Calculated properties

Compound	Space group	Case	Theory	Remark	Result	lab value
WMo3S8	Imm2	-	rSCAN	doubtful: it includes the strain energy of another functional's geometry	formation energy -1.0 eV per atom	-
Ag	Fm-3m	-2% uniaxial strain along [001]	EAM (force field)	-	E_strained − E_unstrained 1.088 meV atom⁻¹; stress along the uniaxial loading direction (positive for tension) -0.975 GPa	-
CdZnO2	P3m1	-	DFT (r2SCAN)	doubtful: it includes the strain energy of another functional's geometry	formation energy -1.4 eV per atom	-
InRh3Fe2	P-3m1	-	PET-OMat-S (machine-learned potential)	without LO-TO splitting	highest optical phonon frequency at Γ 227 cm⁻¹	-
cubic antiperovskite Ca3NSb	-	-	DFT-PBE	-	volume 23 Å³/atom	volume = 22.87 Å³/atom (diffraction)
InAl5N6	P31m	-	DFT-PBEsol	without LO-TO splitting	highest optical phonon frequency at Γ 751 cm⁻¹	-
GaAlO3	Cm	-	vdW-DF-cx	-	formation energy -2.6 eV per atom	-
WS3	P4/ncc	-	DFT (LDA)	doubtful: it includes the strain energy of another functional's geometry	energy per atom referenced to the P6/mmm structure -276.7 meV atom⁻¹	-
MgCd4O5	I-4	-	MACE-MPA-0 (machine-learned potential)	-	volume 16 Å³/atom	-
B2 AgMg	-	-	DFT-PBEsol	-	volume 18 Å³/atom	volume = 17.64 Å³/atom (diffraction)
Al2GaYN4	P-42m	sheared by +5.4% between the [110] and [001] axes	TPSS	-	hole effective mass mh* harmonically averaged over directions 1.732 m0	-
body-centered tetragonal ZnO	-	-	DFT (LDA)	-	G_VRH 27.71 GPa; VRH Young's modulus 78.41 GPa; energy difference ΔE with respect to the wurtzite phase 48.12 meV atom⁻¹	ZnO (P63mc): shear modulus = 45.6 GPa (ceramic, pore-free), Young's modulus = 123 GPa
AlZnMn2	P4/mmm	sheared by +2.25% between the [110] and [001] axes	DFT (LDA)	-	electronic density of states near the Fermi level (within about 0.2 eV) 0.745 states/eV per atom; average band velocity magnitude at EF 3.515 10⁵ m/s; spin polarization ratio near the Fermi energy -36.18 %; largest local magnetic moment (spin contribution) 2.343 Bohr magnetons	-
alpha-MgH2	-	-	DFT (r2SCAN)	-	frequency of the lowest Γ-point optical mode (negative values denote imaginary frequencies) 196.5 cm⁻¹; mean electronic dielectric constant ε∞ 3.631	-
Na6SiO	P-6m2	-	DFT-PBE	-	volume 23 Å³/atom	-
NbAlBa2O6	P4/mmm	keeping the Ba2FeNbO6 lattice	DFT-PBEsol	-	elastic stiffness constant C33 173.2 GPa; elastic stiffness constant C44 112.9 GPa	-
ordered Na0.5Li0.5CoO2	Pmm2	uniaxial strain ∥ [001]: -1.6%	PET-OMAD-S (machine-learned potential)	-	E_strained − E_unstrained 0.437 meV atom⁻¹; stress along the uniaxial loading direction (positive for tension) -0.871 GPa	-
MoS2	-	2D form, +0.8% in-plane biaxial strain	revPBE	-	electron affinity 4.1 eV	-
LiTa3	Pm-3n	-	DFT-PBE	-	electronic density of states near the Fermi level (within about 0.2 eV) 1.188 states/eV per atom	-
SnGeSiO6	P2	-	rigid-ion Morse (force field)	without LO-TO splitting	highest optical phonon frequency at Γ 1050 cm⁻¹	-
Al3Pt	P4/mmm	-	PBEsol+SOC	-	electronic density of states near the Fermi level (within about 0.2 eV) 0.330 states/eV per atom; average band velocity magnitude at EF 8.264 10⁵ m/s	-
ferroelectric TaLiO3	-	-	LAK	-	volume 11 Å³/atom	volume = 10.57 Å³/atom (293 K, diffraction)
ordered Ca0.5Sr0.5O2	I422	uniaxial strain ∥ [001]: +3%	CHGNet 0.3.0 (machine-learned potential)	-	E_strained − E_unstrained 5.483 meV atom⁻¹; stress along the uniaxial loading direction (positive for tension) 4.527 GPa	-
ZrCs2F4Br2	P4/mmm	uniaxial strain ∥ [001]: -1%	DFT (LDA)	-	DOS at the Fermi level 0.420 states/eV per atom	-
WTi3C4	Pm-3m	-	PET-MAD-S 1.6 (machine-learned potential)	-	volume 10 Å³/atom	-
Ba2RuNbO6	P4/mmm	-	DFT-PBE	-	magnetization M 0.1 μ_B/atom	-
NiNaKF5	C2/m	-	PBE+U	-	magnetization M 0.0 μ_B/atom	-
rutile HfO2	P42/mnm	-	DFT-PBEsol	-	unit-cell parameter a 4.811 Å; cell length c 3.198 Å; ρ 9.444 g/cc; mean distance to the closest neighbouring atom 2.076 Å; shortest O–X distance (X in the first shell) 2.076 Å; longest O bond length in the first coordination shell 2.077 Å	HfO2 (phase not stated): density = 10.108 g/cm³ (X-ray diffraction)
Li2O	Pn-3m	-	hybrid DFT (HSE06)	-	calculated lowest direct band-gap energy E_dir 4.710 eV	-
Ga6InAlN8	P-42m	-	PET-OMAD-S (machine-learned potential)	-	volume 12 Å³/atom	-
fcc Ca	-	-	DFT-PBEsol	-	unit-cell parameter a 5.456 Å; ρ 1.639 g/cc; mean distance to the closest neighbouring atom 3.858 Å; shortest Ca nearest-neighbor distance 3.858 Å	a = 5.582 Å (fcc), density = 1.53 g/cm³ (fcc, 291 K, X-ray)
SnTlKF6	P3m1	-	DFT-PBE	-	calculated VBM–CBM gap 4.7 eV	-